First-principles data

We ran r²SCAN on a (01-1)-oriented surface of Fe13Si2 (No. 2) and found that its surface energy is 2.49 J/m².

We ran r²SCAN on IrAu2Pt2O5 (No. 31) and found that its energy of formation is -0.50 eV per atom.

Experimentally, TeO2 (P41212) has a volume of 14.70 Å³/atom (diffraction). We ran r2SCAN+D4 on TeO2 (P21/c) and found that its volume is 15.8 Å³ per atom.

We ran diffusion Monte Carlo on cohesion (with LDA's fixed nodes) on K3P11 (No. 60) and found that its cohesive energy by diffusion Monte Carlo is 3.18 eV per atom.